First-principles data

cubic PtBaP [P2₁3], substitutional arsenic on the phosphorus site (As(P)), 1 in 16 by LDA -> energy of substitution 0.39 eV
2H-WS2 [P63/mmc], sheet, 5 layers by HSE06@PBE -> calculated E_gap 1.59 eV; vs experimental value: WS2 (single layer 1H, P63/mmc): band gap 2.4 eV (monolayer, film)
orthorhombic Au₃AgNa₄Te₂Se₂ [Fmm2] by HSE06 (remark: doubtful: it includes the strain energy of another functional's geometry) -> ΔH_mix relative to Na₂Ag₂TeSe (P4mm) and Na₂Au₂TeSe (P4mm) -3.274 meV/atom
cubic Mg₃CaSe₄ [Pm3̄m] by LDA -> electron band mass 0.27 m_e
orthorhombic Zn₃HgS₂Se₂ [Amm2] by HSE06 -> calculated max. energy gap near EF 1.917 eV, calculated E_LUMO − E_HOMO 1.917 eV
orthorhombic BN [Fmm2] by rev-vdW-DF2 -> lowest optical-branch frequency at the BZ center (negative for an imaginary mode) 743.2 cm^-1
rhombohedral ZnCdSe₂ [R3m], (112̄0)-oriented surface, 6.1 Å film by HSE06@PBE -> ionization potential (IP) 6.20 eV
ZrO2 [P42/nmc], (100) surface, 9.0 Å film by PBE (remark: doubtful: it includes the strain energy of another functional's geometry) -> E_surf 1.40 J m⁻²; vs experimental value: ZrO2 (tetragonal, P42/nmc): mean surface energy 0.9 J/m² (powder, nanostructure, surface enthalpy, nanocrystalline, area from XRD crystallite size, oxide melt solution calorimetry)
orthorhombic SnCrO₄ [Cmmm], (100)-oriented surface, 6.5 Å film by PBEsol+U -> maximum local spin moment 2.376 Bohr magnetons
vacancy-ordered double perovskite SnRb₂Cl₆ by HSE06@PBE -> calculated E_gap 3.80 eV; vs experimental value: optical gap 4.42 eV (powder, diffuse reflectance)
rhombohedral AlGaAsSb [R3m] by mBJ -> calculated max. energy gap near EF 1.071 eV, calculated E_LUMO − E_HOMO 1.071 eV
Pt₂SnS₆, substitutional selenium on the sulfur site (Se(S)) (next to 1 Pt and 2 Sn) in a sheet, 1 in 18 by r2SCAN -> unit-cell edge length a 3.592 Å, unit-cell edge length b 18.57 Å, thickness d from the bottommost to the topmost atom 3.000 Å, avg. dopant–NN distance (3 neighbors) 2.621 Å, relative change in area per atom 0.436 %
NbP [I41md], (110) surface, 10.5 Å film by PBE -> E_vac − EF 3.58 eV
orthorhombic W₃MoS₈ [Imm2], substitutional vanadium on the tungsten site (site 1 of 2), 1 in 6 by PET-OMAD-S+D3(BJ) (machine-learned potential) -> energy of substitution -0.41 eV
ZnSiCS, (11-20) film, about 8 Å thick (on the ordered crystal's own axes), with Se for the outermost S by PBEsol -> ionization potential (IP) 4.76 eV
trigonal TaHf₃Se₇Te [P3m1], neutral vacancy on the selenium sublattice (V(Se)) (site 7 of 7), 36-atom cell, from the pure elements by r2SCAN (remark: doubtful: it includes the strain energy of another functional's geometry) -> defect formation energy 3.88 eV
Ga2AlSbAs2 [P3m1], (11-20) surface, 4.1 Å film by PBEsol -> ionization potential (IP) 5.23 eV
SiO2 [P21], neutral Si vacancy (site 1 of 2), 36-atom cell by HSE06 -> calculated max. energy gap near EF 3.138 eV, calculated E_LUMO − E_HOMO 2.949 eV, net spin magnetic moment per cell 4 Bohr magnetons, maximum local spin moment 0.826 Bohr magnetons; vs experimental value: undoped SiO2 (quartz, P3121): band gap 9.0 eV (approximate)
rhombohedral Tl₃AsSe₃ [R3m] by PBEsol -> unit-cell edge length a 9.764 Å, unit-cell parameter c 7.042 Å, ρ 7.925 g/cm3, average distance from each atom to its closest neighbor 2.716 Å, average Se nearest-neighbor distance 2.416 Å; vs experimental value: a = 9.8, c = 7.08 Å, density 7.83 g/cm³
zinc-blende ZnSe [F-43m], (110) surface, 10.0 Å film by PBE -> CBM depth below vacuum 3.96 eV; vs experimental value: electron affinity 4.12 eV ((110) face, photoemission ionisation energy minus band gap)
rhombohedral SnPbS₂ [R3̄m], neutral sulfur self-interstitial (Sᵢ), 28-atom cell, from the pure elements by PBE -> defect formation energy 1.44 eV
orthorhombic ZrHfSi₂ [Pmc2₁] by PBEsol -> volume 17.0 A^3/atom
monoclinic AlGaYN₃ [P2₁] by rev-vdW-DF2 -> E_f -1.29 eV per atom
tetragonal ScYN₂ [P4/mmm] by r2SCAN+rVV10 -> Debye temperature (elastic) 739.4 K